| compound | symmetry | system | measured | method | remark | result |
|---|---|---|---|---|---|---|
| CaZrH6 | Fm-3m | - | - | PBEsol | - | computed band gap Eg 1.75 eV |
| BaLaCuO4 | I4mm | +3% biaxial strain in the (001) plane, other dimensions held | - | r²SCAN | - | min. optical phonon freq. at Γ (imag. as negative) 72.36 1/cm |
| calcium metagermanate | Cmcm | - | - | r²SCAN | - | min. optical phonon freq. at Γ (imag. as negative) 134.3 1/cm; lattice thermal conductivity at 300 K, averaged over x, y and z 17.12 W/mK; orientation-averaged phonon thermal conductivity at 300 K for isotopically pure material 17.52 W/mK |
| thallium(I) tungstate | I-42m | - | - | HSE06 | doubtful: two programs disagree under PBEsol | c-axis lattice parameter 9.175 Å |
| c-boron nitride | - | ε_biax = +2.4% in the (110) plane, all other strains zero | BN (hexagonal (h-BN), P63/mmc): smallest direct gap = 6.4 eV (film, 300 K, photocurrent spectroscopy) | HSE06 | - | computed min. direct gap 9.854 eV |
| AlN | F-43m | +3% biaxial strain in the (001) plane | AlN (F-43m): smallest direct gap = 5.93 eV (film, spectroscopic ellipsometry) | HSE06 | - | computed min. direct gap 5.144 eV |
| Sr2BaIn | P4mm | constrained to the Sr2BaAl lattice | - | PBEsol | - | average DOS within approximately ±0.2 eV of the Fermi level 0.930 states/eV per atom; average vF 2.651 10⁵ m/s |
| ordered Ba0.25Ca0.75Se | Cmmm | - | - | PBEsol | - | computed band gap Eg 1.76 eV |
| ZrScRh10 | C2/m | - | - | optPBE-vdW | - | average DOS within approximately ±0.4 eV of the Fermi level 1.200 states/eV per atom |
| Mg2Cd2SeS3 | P1 | - | - | HSE06 | - | computed band gap Eg 2.70 eV |
| Cs2Pd3Se4 | Fmmm | - | - | SevenNet-l3i5 (machine-learned potential) | - | min. optical phonon freq. at Γ (imag. as negative) 33.57 1/cm |
| Cs2BaSrAsSb | Pmm2 | - | - | PET-OMAD-S+D3(BJ) (machine-learned potential) | - | formation energy referenced to the P4mm phases of Cs2Sr2AsSb and Cs2Ba2AsSb 9.574 meV per atom |
| BeZn3S2Se2 | Cmm2 | - | - | r²SCAN | - | atomic volume 19.7 A^3/atom |
| SrScAu2Ga2 | P-3m1 | constrained to the SrYAu2Ga2 lattice | - | r²SCAN | - | average DOS within approximately ±0.2 eV of the Fermi level 0.436 states/eV per atom |
| PbSn2ZnSe3S | Cm | - | - | PBEsol | doubtful | low-frequency dielectric constant 31.8 |
| ScGeSe3 | Cmc21 | (010) in-plane biaxial strain of +0.5% | - | r2SCAN+rVV10 | - | average DOS within approximately ±0.2 eV of the Fermi level 0.236 states/eV per atom; total energy per atom referenced to zero strain 0.419 meV per atom; average in-plane stress (tensile positive) 0.587 GPa |